Computed values

formula  symmetry  theory  volume [Å³/atom]  experimental value
HfS2  P63/mmc  HSE06+D3  21  -
orthorhombic LiScSe₂  Cmmm  r2SCAN+rVV10  20  -
tetragonal Cl₄CuK₂  I4/mmm  r²SCAN  29  -
monoclinic Cl₆Ge₂KRb  Pm  r2SCAN+rVV10  29  -
LiMgMoF6  Cm  r2SCAN+U  12  -
MoTe2  P31m  r2SCAN+D4  26  MoTe2 (P63/mmc): volume = 24.96 Å³/atom (diffraction)
monoclinic AgCuS₂Tl₂  P2/m  optB86b-vdW  24  -
monoclinic F₂Fe  P2/m  r2SCAN+U+rVV10  12  F2Fe (P42/mnm): volume = 12.17 Å³/atom (diffraction)
LiNiSi2O6  C2/c  r²SCAN  10  -
tetragonal B₂Mo₂Ni  -  r²SCAN  10  B2Mo2Ni (Immm): volume = 10.23 Å³/atom (diffraction)
Ge3Te2S  P3m1  GGA-PBE  26  -
ThRuI  P-3m1  r2SCAN+rVV10  31  -
tetragonal Al₇Mo₃V₂Zn₈  I4/mmm  r²SCAN  14  -
hexagonal CuLi₂N  P6/mmm  r²SCAN  11  -
K3Ag3F13  P1  r2SCAN+rVV10  16  -
Li2BeSi  F-43m  GGA-PBE  12  -
monoclinic N₆Sc₃Ta₂  C2/m  r²SCAN  12  -
Ga2Cr3O8  C2/m  r2SCAN+U  11  -
Gd5CuSb3  P63/mcm  GGA-PBE  26  -
NaMnCl3  R-3  GGA-PBE  24  volume = 23.36 Å³/atom (diffraction)
GdPS  Pnma  GGA-PBE  20  -
NO3I  P212121  r2SCAN+rVV10  18  -
cubic FLi  Fm3̄m  r2SCAN+rVV10  8  volume = 8.17 Å³/atom (diffraction)
tetragonal RuTi₂Zr  P4/mmm  r²SCAN  17  -